DFT results

## TiTaO4 (Cmmm, No. 65), P = 10 GPa
DFT (PBEsol) results
magnetic moment: 0.00 Bohr magnetons per atom

## Li2CoCl4 (Cmmm, No. 65)
LDA+U results
magnetic moment: 0.43 Bohr magnetons per atom
measured: saturation moment per atom 0.34 μB (powder, in a saturating field, 2.5 K, SQUID magnetisation at 70 kOe)

## Na4Mn4PAs3 (P4mm, No. 99), under biaxial strain of +0.8% in the (100) plane
DFT (PBEsol) results
magnetic moment: 0.00 Bohr magnetons per atom

## SnFeGe (Ima2, No. 46), spins antiparallel between neighbouring (001) planes
DFT (PBE) results
magnetic moment: 0.00 Bohr magnetons per atom

## CoPd (Pm-3m, No. 221), lattice fixed to that of CoFe
r2SCAN+rVV10 results
magnetic moment: 1.17 Bohr magnetons per atom
measured: unstrained CoPd (Fm-3m): saturation moment per atom 1.16 μB (extrapolated to 0 K and infinite field, magnetic induction)

## MnZn3 (P4/mmm, No. 123)
DFT (PBEsol) results
magnetic moment: 0.00 Bohr magnetons per atom

## SRO (I4/mcm, No. 140)
WC results
magnetic moment: 0.32 Bohr magnetons per atom
measured: SrRuO3 (orthorhombic perovskite, Pnma): saturation moment per atom 0.28 μB

## chromium germanium telluride, atomically thin sheet, biaxial strain ε_∥ = +1.2%
DFT (r2SCAN) results
magnetic moment: 0.60 Bohr magnetons per atom

## Na6MnCl8 (Fm-3m), -3% uniaxial strain along [110]
DFT (PBEsol) results
magnetic moment: 0.33 Bohr magnetons per atom

## CoAg (P-6m2), -3.6% uniaxial strain along [11-20]
DFT-LDA results
magnetic moment: 0.80 Bohr magnetons per atom

## TiV2NbO8 (Pmmm)
DFT (PBEsol) results
magnetic moment: 0.23 Bohr magnetons per atom

## ScAu2CrO4 (P-3m1, No. 164)
DFT (r2SCAN) results
magnetic moment: 0.37 Bohr magnetons per atom

## La2FeAlO6 (P4/mmm, No. 123), P = 6 GPa
DFT (PBE) results
remark: doubtful
magnetic moment: 0.23 Bohr magnetons per atom

## Mn3CoNi2P3 (Amm2, No. 38)
LDA (VWN) results
magnetic moment: 0.83 Bohr magnetons per atom

## Fe5Pd2PtNi2 (P4mm, No. 99), lattice fixed to that of Fe5Co2PtNi2
rSCAN results
magnetic moment: 1.78 Bohr magnetons per atom

## Ba2NiCrO6 (P4/mmm, No. 123)
DFT (PBEsol) results
magnetic moment: 0.09 Bohr magnetons per atom

## iron(III) tantalate (F222, No. 22), uniaxially strained by +0.8% along [100]
DFT (PBEsol) results
magnetic moment: 0.00 Bohr magnetons per atom

## olivine-type lithium manganese arsenate
DFT (PBE) results
remark: not the ground state
magnetic moment: 0.71 Bohr magnetons per atom

## Fe9NiPtPd (Pm)
DFT (PBEsol) results
magnetic moment: 2.11 Bohr magnetons per atom

## VCrCl6, sheet
hybrid DFT (HSE06) results
magnetic moment: 0.62 Bohr magnetons per atom

## Co5Cu3 (Fmm2, No. 42), under biaxial strain of -1% in the (010) plane
DFT-LDA results
magnetic moment: 0.94 Bohr magnetons per atom

## CrNb3C2N2 (P-6m2)
DFT-LDA results
remark: not the ground state
magnetic moment: 0.20 Bohr magnetons per atom

## RuCoSi2 (P21, No. 4)
DFT (PBE) results
magnetic moment: 0.22 Bohr magnetons per atom

## Sr2NdIn (Fm-3m, No. 225)
DFT (PBE) results
magnetic moment: 1.10 Bohr magnetons per atom

## CoAl2 (P-3m1, No. 164)
DFT (r2SCAN) results
magnetic moment: 0.29 Bohr magnetons per atom

## VMn2Sn (Ama2, No. 40)
DFT (PBEsol) results
remark: doubtful
magnetic moment: 0.74 Bohr magnetons per atom

## RuCo2Cu (C2/m), +1.2% uniaxial strain along [010]
DFT (PBEsol) results
remark: not the ground state
magnetic moment: 0.62 Bohr magnetons per atom

## VNiI2F (C2/m, No. 12)
DFT-LDA results
magnetic moment: 0.00 Bohr magnetons per atom

## CoCu (Cmmm, No. 65), P = 10 GPa
r2SCAN+rVV10 results
magnetic moment: 0.86 Bohr magnetons per atom

## Mn2PCl (P-6m2, No. 187)
DFT (PBE) results
magnetic moment: 0.00 Bohr magnetons per atom

## CoPtPdRu (Pmmm, No. 47), lattice fixed to that of CoPtPdNi
DFT (PBEsol) results
magnetic moment: 0.57 Bohr magnetons per atom

## Hf2TiMoSi2 (P21/m, No. 11), under biaxial strain of -1.2% in the (010) plane
DFT (PBE) results
magnetic moment: 0.10 Bohr magnetons per atom